First-principles data

As measured, W0.5Mo0.5Se2 (monolayer, P63/mmc) has an optical gap of 1.63 eV (monolayer, 12 K, photoluminescence). When a Bi_{Se} center (next to 3 W) in hexagonal ordered W0.5Mo0.5Se2 [P-6m2] (1 of 16 replaced) is calculated with r²SCAN (remark: doubtful: the moment doesn't fit the electron count, so bands are partly filled on this k-mesh), the calculated largest energy gap near the Fermi level is 0.570 eV and the calculated electronic gap between occupied and empty levels is 0.000 eV.
When bulk CdS (hexagonal, P63mc) is measured, the band gap is 2.53 eV. We ran HSE06@PBE on the (11-20) surface plane of greenockite (CdS) (film thickness 10.3 Å) and found that its calculated band gap Eg is 2.67 eV.
When the (110) surface of GaP (F-43m) is measured, the electron affinity is 3.74 eV ((110) face, photoemission ionisation energy less the band gap). When the (110) surface of zinc-blende GaP [F-43m] (5.8 Å film) is calculated with WC, the electron affinity χ is 5.05 eV.
When W substituting for Ta in VTaC2 [I41/amd] (1 in 8) is calculated with GGA-PBE (remark: doubtful: it includes the strain energy of another functional's geometry), the substitutional energy is 1.31 eV.
We ran GGA-PBE on rhombohedral InGaAsBi [R3m] and found that its calculated band gap Eg is 0.00 eV.
We ran GGA-PBEsol on a V_{Ti} (q = 0) center in hexagonal TiAs [P6_3/mmc] (32-atom simulation cell, As-rich chemical potentials) and found that its ΔEf is 0.62 eV.
We ran rVV10 on orthorhombic AlBN2 [Amm2] and found that its calculated density is 2.455 g/cm3, its mean nearest-neighbor separation is 1.557 Å, its lattice parameter a is 6.402 Å, its length of lattice vector b is 8.493 Å, its cell parameter along the c axis is 4.911 Å and its mean B–neighbor distance (3 nearest neighbors) is 1.497 Å.
When tetragonal AuTlSe2 [I-4m2] is calculated with GGA-PBEsol, the volume per atom is 24.4 Å³/atom.